## CsLiHgF6 (P312)
DFT (LDA) results
remark: without LO-TO splitting
highest phonon wavenumber at q = 0 (without LO–TO splitting): 448 1/cm

## Ta3NbW2Mo2 (I4mm, #107)
WC results
density of states within about 0.4 eV of the Fermi energy: 0.741 states/eV per atom

## CsRb2BiF6 (R3, #146)
DFT-PBEsol results
lowest ω_opt(Γ) (< 0 if imaginary): 60.01 1/cm

## c-BN
DFT-PBEsol results
remark: without LO-TO splitting
highest phonon wavenumber at q = 0 (without LO–TO splitting): 1047 1/cm
experiment: highest zone-centre phonon = 1056 cm⁻¹ (zinc blende (cubic), Raman scattering)

## Ga3BP4 (P-4m2, #115), (001) in-plane biaxial strain of +1.5%
DFT-HSE06 results
cell parameter a: 3.724 Å
c lattice constant: 10.57 Å
crystal density: 3.897 g/cm³
average nearest-neighbor distance: 2.259 Å
shortest Ga–X distance (X in the first shell): 2.332 Å
maximum first-shell Ga–neighbour separation r_max: 2.343 Å

## Ca3Ag (P-6m2, #187), lattice parameters set to Ca3Mg values
DFT-r2SCAN results
density of states within about 0.2 eV of the Fermi energy: 0.869 states/eV per atom
mean Fermi speed: 4.173 10⁵ m/s
polarization-averaged intraband plasma energy: 3.992 eV
Drude plasma frequency for light polarized in the basal plane: 3.513 eV
Drude plasma energy ħω_p along the c axis: 4.809 eV
ρ0λ averaged over transport directions: 17.64 10⁻¹⁶ Ω m²

## hexagonal ZnTiO3
DFT-PBEsol results
volume: 10.2 Å3/atom

## Mn2AlGe (I4mm)
PET-OMat-S (machine-learned potential) results
lowest ω_opt(Γ) (< 0 if imaginary): 105.0 1/cm

## Be2Si2PAs3 (C2)
r²SCAN+D4 results
directionally averaged hole effective mass (harmonic mean): 0.249 mₑ

## ordered Zr0.5Ti0.5S3 (Pm, #6), +1.8% shear deformation between [010] and [001]
PET-OMat-S+D3(BJ) (machine-learned potential) results
lowest ω_opt(Γ) (< 0 if imaginary): 71.81 1/cm

## KNaMgTe2 (I-4m2, #119)
MS2 results
conduction-band effective mass: 0.24 mₑ

## GeSbO2I (I4mm, #107)
mTASK results
remark: doubtful
directionally averaged hole effective mass (harmonic mean): 0.863 mₑ

## Hf2Sn (I4/mmm, #139)
DFT-PBEsol results
density of states within about 0.2 eV of the Fermi energy: 0.507 states/eV per atom
mean Fermi speed: 3.368 10⁵ m/s
GH: 48.60 GPa
E_VRH: 128.6 GPa
elastic tensor component C11: 152.3 GPa
elastic tensor component C12: 131.7 GPa

## Ba2SrNb2O8 (R-3m, #166)
r²SCAN+D3(BJ) results
computed band gap: 5.09 eV

## Hf2Ta2CN3 (Cmmm, #65)
r²SCAN+SOC results
volume: 11.3 Å3/atom

## H4SnNI3 (R3, #146)
GAM results
elastic tensor component C13: 5.83 GPa
elastic tensor component C33: 10.09 GPa
elastic tensor component C44: 1.69 GPa
ν_VRH: 0.374
vL (polycrystal): 1.949 km s⁻¹
polycrystalline transverse sound velocity: 0.874 km s⁻¹

## ordered In0.5Ga0.5S (P3m1, #156)
r²SCAN+D3(BJ) results
cell parameter a: 3.716 Å
c lattice constant: 15.97 Å
crystal density: 4.325 g/cm³
average nearest-neighbor distance: 2.428 Å

## La3Zn2 (I4/mmm)
r²SCAN+SOC results
volume: 28.7 Å3/atom

## Ba2TlTaO6 (Fm-3m, #225), uniaxially strained by +0.8% along [001]
DFT-PBEsol results
strain energy Es: 0.514 meV per atom
axial stress under uniaxial loading (tensile positive): 1.379 GPa

## Mn2GaC MAX phase (P63/mmc, #194)
DFT-r2SCAN results
remark: without LO-TO splitting
highest phonon wavenumber at q = 0 (without LO–TO splitting): 604 1/cm

## In4Bi3SbS12 (Pm, #6)
DFT-HSE06 results
remark: doubtful: it includes the strain energy of another functional's geometry
energy of mixing ΔE_mix (reference states: InSbS3 and InBiS3, both in space group Pnma): 0.844 meV per atom

## chalcopyrite BeSiN2 (I-42d)
DFT-PBEsol results
computed direct gap Eg,dir: 3.413 eV

## BaCaSiBi (Pmmm)
DFT-r2SCAN results
computed band gap: 0.00 eV

## GeGaAsTe (P3m1, #156)
rev-vdW-DF2 results
incompressibility: 33 GPa